| Formula | Symmetry | System | experiment | Functional | Remark | Volume [Å³/atom] |
|---|---|---|---|---|---|---|
| zinc-blende BP | F-43m | at 20 GPa | BP (F-43m) at ambient pressure: volume 11.77 Å³/atom (diffraction) | DFT-PBE | - | 10.8 |
| AgAl₆ | R3̄ | - | - | PET-MAD-S 1.6 (machine-learned potential) | - | 16.0 |
| In₂GaN₃ | P3̄m1 | - | - | RPBE+D3 | - | 11.8 |
| rutile SnO₂ | - | - | volume 11.91 Å³/atom (diffraction) | DFT-PBEsol | - | 12.2 |
| AgAlS₂ | P3m1 | - | volume 18.14 Å³/atom (diffraction) | DFT-r2SCAN | - | 18.3 |
| w-BN | P6₃mc | - | BN (F-43m): volume 5.91 Å³/atom (diffraction) | r²SCAN+rVV10 | - | 5.9 |
| B2 CoAl | Pm-3m | +1.5% uniaxial strain along [110] | - | DFT-PBEsol | - | 11.3 |
| PbTiSe₃ | P4mm | - | - | MACE-MPA-0 (machine-learned potential) | - | 28.8 |
| InAlSb₂ | P4̄m2 | - | - | PET-OMat-S (machine-learned potential) | - | 33.2 |
| tetragonal YC2 | I4/mmm | - | volume 13.95 Å³/atom (diffraction) | PET-OMat-S (machine-learned potential) | - | 14.0 |
| rock-salt BaS | Fm3̄m | (001) in-plane biaxial strain of +1% | unstrained BaS (Fm-3m): volume 32.58 Å³/atom (diffraction) | PBE+D3(BJ) | - | 33.0 |
| CaPd₂As₂ | I4/mmm | - | - | DFT (LDA) | - | 18.0 |
| tetragonal PtS | - | - | volume 18.36 Å³/atom (diffraction) | GFN1-xTB (tight binding) | doubtful: it relaxed to a cell whose proportions differ from the given one's by over 8% | 18.6 |
| VAlB | Cmcm | - | - | DFT-PBEsol | - | 10.8 |
| Zn₂STe | P3m1 | (0001) in-plane biaxial strain of -1% | - | Stillinger-Weber (force field) | - | 24.0 |
| NaAlSi | P4/nmm | pressure: 4 GPa | NaAlSi (P4/nmm) at ambient pressure: volume 21.03 Å³/atom (diffraction) | r²SCAN+rVV10 | - | 18.9 |
| NiSi3P4 | I-42m | - | volume 17.22 Å³/atom (diffraction) | PET-OMat-S+D3(BJ) (machine-learned potential) | - | 17.0 |
| B2 ZrRu | - | pressure: 8 GPa | ZrRu (Pm-3m) at ambient pressure: volume 17.16 Å³/atom (diffraction) | DFT-PBE | - | 16.8 |
| 211 MAX phase Ti₂AlC | - | - | - | DFT-PBEsol | - | 13.6 |
| MoVC₂ | P3̄m1 | - | - | DFT (LDA) | - | 9.5 |
| zinc-blende ZnS | - | - | volume 20.51 Å³/atom (diffraction) | Stillinger-Weber (force field) | - | 19.7 |
| B1 CaS | - | (111) in-plane biaxial strain of -1.6% | unstrained CaS (Fm-3m): volume 23.03 Å³/atom (diffraction) | DFT-PBEsol | - | 21.9 |
| CaRu₂P₂ | I4/mmm | - | - | PET-OMat-S (machine-learned potential) | - | 16.3 |
| CaCu2Si2 | I4/mmm | - | volume 16.32 Å³/atom (diffraction) | DFT (LDA) | - | 15.3 |